Computed values

Task: estimate the r2SCAN+rVV10 result for CuPt-ordered InGaAs2 (11-20).
Answer: ionization potential 5.10 eV

Q: What does r2SCAN give for the (2-1-12) surface of Sc7As3S6 [P-31m]?
A: The ionization potential is 4.75 eV.

Task: estimate the r2SCAN+rVV10 result for alpha-molybdenum trioxide [#62].
Answer: volume 12.4 Å³/atom
In the lab, it shows a volume of 12.68 Å³/atom (293 K, diffraction).

Task: estimate the HSE06 result for PbLa3W6O24 [#1].
Answer: magnetic moment 0.00 μB/atom

Q: What does r2SCAN give for NiCuC [P-3m1] (remark: the magnetic order is undecided)?
A: The largest atomic moment is 0.55 μB, the magnetisation is 0.19 T, the size of the spin polarisation at Fermi level is 39 % and the lead of parallel spins over the best other order is 1 meV per magnetic atom.

Q: What does BEEF-vdW give for NaPd7 [#194]?
A: The formation energy is -0.05 eV/atom.

Task: estimate the r2SCAN result for AgCuCdSiSe4 [#82].
Answer: binding energy of a hydrogen-like donor 14.9 meV, orbital radius of a hydrogen-like donor 45.9 Å and static permittivity that screens a point charge 10.5

Q: What does r2SCAN give for SrNd3Os4Si12 (100) [#44]?
A: The surface energy is 1.48 J/m2.

Task: estimate the vdW-DF3-opt2 result for CuSbTe [#12].
Answer: theoretical band gap 0.00 eV

Q: What does DD-r2SCANH with spin-orbit coupling give for K3TlTiO2F4 [#8]?
A: The excess of the least direct gap over the band gap by DD-r2SCANH is 0.15 eV.

Task: estimate the r2SCAN result for Zr3Ti7Si6 [P-62m].
Answer: magnetic moment 0.00 μB/atom

Task: estimate the r2SCAN result for Cs2Rb6K4Na2Si4Te3F24 [#166].
Answer: theoretical band gap 2.59 eV

Task: estimate the r2SCAN+rVV10 result for Li3Ca2Rh9As7 [P-6].
Answer: volume 15.8 Å³/atom

Q: What does r2SCAN give for CsNa2BO3 [#59]?
A: The density is 3.93 g/cm³, the energy above competing phases is -16 meV/atom and the cohesive energy is 4.63 eV/atom.

Task: estimate the r2SCAN result for CuNi3As8O16 [#21].
Answer: volume 13.8 Å³/atom

Task: estimate the r2SCAN result for BaCa2Ru2O7 [#36].
Answer: formation energy -2.22 eV/atom

Task: estimate the HSE06 result for BiCu3Mg2O6 [#12].
Answer: theoretical least direct gap 1.30 eV, theoretical band gap with spin-orbit coupling 1.33 eV, density 6.00 g/cm³ and energy above competing phases 89 meV/atom

Q: What does r2SCAN give for Nb9Ga4C8 [#166]?
A: The volume is 13.0 Å³/atom.

Q: What does r2SCAN give for the (100) surface of Ca2Al6O11 [P42/mnm]?
A: The surface energy is 1.97 J/m2.

Q: What does r2SCAN give for Ni5Zn4Ge2 [Immm]?
A: The bulk modulus is 154 GPa.

Q: What does r2SCAN give for CoSn2Ge [#64]?
A: The bulk modulus is 74 GPa.

Q: What does r2SCAN give for La3In2Al3O12 [#230]?
A: The binding energy of a hydrogen-like donor is 67.67 meV, the orbital radius of a hydrogen-like donor is 8.4 Å and the static permittivity that screens a point charge is 12.8.

Task: estimate the GW (G0W0 from r2SCAN) result for Bi2SbO6 [#15] (start: r²SCAN).
Answer: theoretical band gap 3.13 eV

Q: What does r2SCAN+U give for a neutral O vacancy in BaLaNiPaO6 [Pc] (O-rich)?
A: The formation energy is 6.12 eV.